Simulation summary

| compound | symmetry | system | lab value | method | remark | result |
|---|---|---|---|---|---|---|
| RbBe2Sb2 | I4/mmm | - | - | r2SCAN+rVV10 | - | mean atomic volume 24 Å³ per atom |
| SnCl<sub>2</sub>·H<sub>2</sub>O | P2<sub>1</sub>2<sub>1</sub>2<sub>1</sub> | - | - | r2SCAN+rVV10 | - | frequency of the highest optical mode at q = 0 neglecting LO–TO splitting 3676 cm-1; scattering efficiency S of the strongest band at Raman shifts from 120 to 400 cm⁻¹ 219.8 10⁻⁹ per cm and steradian; Raman efficiency summed over all non-longitudinal modes between 120 and 400 cm⁻¹ 1091.2 10⁻⁹ per cm and steradian; fraction of the full spectrum's integrated Raman intensity due to the strongest line from 120 to 400 cm⁻¹ 9 % |
| P<sub>3</sub>Rb<sub>2</sub> | Fmmm | - | - | r2SCAN+rVV10 | - | magnetic moment per atom 0.0 Bohr magnetons per atom |
| KBaCoH6 | F-43m | - | - | r2SCAN | - | ΔH<sub>f</sub> -0.5 eV atom⁻¹ |
| CsBeI3 | R3m | - | - | DD-RSH-CAM with spin-orbit coupling | - | calculated band gap 5.4 eV |
| CaIn2 | P63/mmc | - | - | r2SCAN | - | width of the spectral range with hyperbolic behavior 0.00 eV; chroma 3; L* value 86; CIELAB a* 0.00; b* value 3; minimum ħω_p over polarizations 1.53 eV |
| AgCd | Pnma | - | AgCd (Pm-3m): volume 18.46 Å³/atom (diffraction) | r2SCAN | - | mean atomic volume 19 Å³ per atom |
| monoclinic NaSbS2 | C2/c | temperature: 300, bands: hse06, carriers: holes, doping: 19 | - | AMSET (r2SCAN's bands fitted to HSE06's, with spin-orbit coupling) | - | hole mobility at 300 K (AMSET) 43 cm2/V·s; μ<sub>h</sub> (AMSET, 300 K, second-best axis) 49 cm2/V·s; ratio of POP to total scattering rate for holes in the pristine crystal at T = 300 K 98 %; intrinsic hole–polar-phonon scattering rate at 300 K 99.8 per ps; hole drift mobility μ computed using AMSET at a carrier density of 10¹⁹ cm⁻³ and 300 K 64 cm2/V·s; AMSET electrical conductivity at 300 K for a hole concentration of 10¹⁹ cm⁻³ 102 S/cm |
| Ru<sub>3</sub>Sc<sub>2</sub>Si | P6<sub>3</sub>/mmc | - | - | r2SCAN | the magnetic order is undecided | max. atomic moment 0.69 μ_B; saturation magnetisation μ_0M_s 0.22 T; absolute value of the spin polarization at E<sub>F</sub> 5 %; energy change from FM to the most stable non-FM ordering 2.2 meV per magnetic atom |
| NiSiZr<sub>4</sub> | P4/mcc | - | - | r2SCAN, from the Fermi surface | - | ⟨ħω_p⟩ 2.66 eV |
| beta-BaCu<sub>4</sub>S<sub>3</sub> | - | - | volume 18.24 Å³/atom (diffraction) | r2SCAN | - | mean atomic volume 18 Å³ per atom |
| Na2AgAs | Cmcm | - | - | r2SCAN+rVV10 | without LO-TO splitting | ω<sub>max</sub>(Γ) 247 cm-1 |